rSCAN predicts that SnSiGe₂ in P4̄m2 (-2% uniaxial strain along [100]) (remark: doubtful: so small a gap may close between the k-points) has a calculated bandgap of 0.04 eV.

PET-OMAD-S (machine-learned potential) gives Ti4C3N in Pm-3m (on the lattice of Hf4C3N) a VRH shear modulus G of 93.64 GPa, a Hill Young's modulus EH of 219.8 GPa, an elastic stiffness constant C11 of 188.9 GPa, an elastic stiffness constant C12 of 74.08 GPa, an elastic stiffness constant C44 of 130.0 GPa and a ν_VRH of 0.174.

GGA-PBE gives Ir3CuAl12 in Pmm2 (at 10 GPa) a DOS within ~0.4 eV of EF of 0.247 states/eV per atom.

HSE03 predicts that VZrS₄ in P6̄m2 has a calculated bandgap of 0.00 eV.

r²SCAN predicts that Ti4PtNi3Si4 in Pm (+1.2% biaxial strain in the (001) plane) has a distance from Si to its farthest first-shell neighbor of 2.707 Å and an out-of-plane strain ε⊥ for the (001) orientation of -0.798 %.

GGA-PBE gives AlB₅P₆ in Cm (-0.8% uniaxial strain along [100]) a distance from P to its farthest first-shell neighbor of 2.256 Å and an average strain perpendicular to the loading direction of 0.129 %.

EAM (force field) predicts that AgNiAu₂ in F4̄3m (at 10 GPa) has a cell volume per atom of 14.7 Å^3/atom.

PET-OMat-S (machine-learned potential) gives TlFe₃Te₃ in P6₃/m a cell volume per atom of 24.2 Å^3/atom. Measurements on it find a volume of 22.84 Å³/atom (diffraction).